Calculated properties

Calculations on V(P)^× in KPO2F2 (space group #62) (24-atom supercell) with DFT-HSE06 yield a greatest distance moved by any host atom of 2.205 angstrom.

With DFT-PBEsol, we obtain for the (001) surface of LiO2 (space group Pbca) (3.7 Å film) a surface energy per unit area of 0.31 J/m^2.

Calculations on Ca(Pt)^× in Ca2Pt3Cu (space group #166) (24-atom supercell, referenced to the pure elements) with TM (remark: doubtful: it includes the strain energy of another functional's geometry) yield a formation enthalpy of 2.27 eV.

With SOGGA, we obtain for the (11-20) surface of SnGe8C (space group R3m) (3.9 Å film) a density of states N(E) averaged over approximately EF ± 0.2 eV of 0.292 states/eV per atom.

With r²SCAN+SOC, we obtain for Si(Ga)^× in SrCaGaSi (space group #38) (28-atom supercell) a density of states N(E) averaged over approximately EF ± 0.4 eV of 0.331 states/eV per atom.

Calculations on Co2PdNi3 (space group #12) with PET-OMat-S (machine-learned potential) (remark: without LO-TO splitting) yield a highest Γ-point phonon frequency of 277 cm⁻¹.

Calculations on a (100)-oriented Cs2NiH4 surface (space group #139) (9.1 Å thick) with MS0 yield an EA of 1.55 eV.

Calculations on UBiTe (space group #129) with DFT-HSE06 yield a total magnetic moment per atom of 0.99 μB per atom. Experimentally, it has a saturation moment per atom of 0.7333 μB (single crystal, along c, 2 K, VSM magnetisation against field).

With HSE12s, we obtain for the (100) surface of MgAg2GeO4 (space group I-4) (5.0 Å film) an ionization energy of 6.75 eV.

Calculations on Fe substituting for Ru in TaMoRu3Pt3 (space group P-6m2) (1 in 9) with r²SCAN+rVV10 yield a density of states N(E) averaged over approximately EF ± 0.4 eV of 0.626 states/eV per atom, a spin polarisation in the vicinity of the Fermi level of -8.12 %, a total spin moment ms of the cell of 2.174 μB and a max. atomic spin moment ms of 2.815 μB.

Calculations on a (11-20)-oriented GaAl3PSb3 surface (space group #160) (4.2 Å thick) with DFT-PBEsol yield a surface energy per unit area of 0.49 J/m^2.

Calculations on a (110)-oriented NbPd2 surface (space group #139) (9.4 Å thick) with HSEsol yield a density of states N(E) averaged over approximately EF ± 0.2 eV of 0.518 states/eV per atom.

Calculations on a (110)-oriented ordered Mg0.25Zn0.75O surface (space group #63) (11.0 Å thick) with vdW-DF2 yield an EA of 4.27 eV.

Calculations on H(i)^× in YSc2InN (space group #123) (30-atom supercell, referenced to the pure elements) with DFT (LDA) (remark: doubtful: it includes the strain energy of another functional's geometry) yield a formation enthalpy of -0.25 eV.

With DFT-PBEsol, we obtain for Mo substituting for Mn in TiMnRuAl (space group F-43m) (1 in 8) a density of states N(E) averaged over approximately EF ± 0.4 eV of 0.887 states/eV per atom, a spin polarisation in the vicinity of the Fermi level of -62.36 % and a max. atomic spin moment ms of 2.453 μB.

Calculations on a (100)-oriented HfWO4 surface (space group #129) (5.3 Å thick) with DFT-PBEsol (remark: doubtful: the cells may differ in a second way, such as a distortion that only some of them made, so their differences needn't come from the stated change) yield a surface energy per unit area of 1.81 J/m^2.